Calculated properties

Compound & Symmetry & Method & Superconducting temperature by isotropic Eliashberg theory [K] & observed \\
\hline
Be3AlTi4N7 & P3m1 & isotropic Eliashberg theory in r2SCAN & 7.0 & - \\
ScS & P63/mmc & isotropic Eliashberg theory in r2SCAN & 0.0 & ScS (Fm-3m): superconducting temperature = 4.8 K (by specific heat, on a polycrystal) \\
ScNb4C4N & P3m1 & isotropic Eliashberg theory in r2SCAN & 16.0 & - \\